DFT results

Compound & Space group & System & Theory & Calculated band gap [eV] & expt. \\
\hline
Sn$_3$Zn$_2$O$_8$ & P6$_3$mc, no. 186 & -2% isotropic strain within the (0001) plane & HSE06@PBE & 3.4 & - \\
TaSiC$_2$ & P3m1, no. 156 & - & optB86b-vdW & 0.0 & - \\
MoSe$_2$ & - & 2D sheet, uniaxial strain of +2% in the sheet plane, transverse to the shortest primitive vector & SCAN & 1.5 & - \\
cubic perovskite SnPbO$_3$ & Pm$\bar{3}$m, no. 221 & - & GW (G0W0@PBE) & 2.7 & SnPbO3 (Fd-3m): band gap = 2.8 eV (powder, UV-vis diffuse reflectance) \\
TiO$_2$(B) & C2/m, no. 12 & -1.6% isotropic strain within the (001) plane & DFT-PBE & 2.8 & TiO2 (TiO2 (B), C2/m): band gap = 3.0 eV (n-type) \\
LaScO3 & P3m1 & - & DFT-PBE & 3.5 & LaScO3 (Pnma): band gap = 6.0 eV (onset of optical conductivity) \\
GaCd$_2$AgS$_4$ & Pmn2$_1$, no. 31 & - & HSE06@PBE & 2.2 & band gap = 2.28 eV (single crystal, 297 K, optical absorption edge) \\
Mn2OS & P-4m2 & - & RPBE & 0.6 & - \\